Calculated properties

Compound & Symmetry & System & Method & Remark & Result & observed \\
\hline
As₂GaIn₃P₂ & R3m & (1+1) SL & PET-OMat-S (machine-learned potential) & - & average volume per atom 26.6 A^3/atom & - \\
MgCd2ZnTe4 & Cm & - & PBE & - & heat of formation -0.55 eV atom⁻¹ & - \\
palladium (Pd) & Fm-3m & - & MS2 & - & average volume per atom 14.6 A^3/atom & volume 14.75 Å³/atom (diffraction) \\
CNNbZr & R3m & - & r2SCAN & doubtful: it includes the strain energy of another functional's geometry & heat of formation -1.22 eV atom⁻¹ & - \\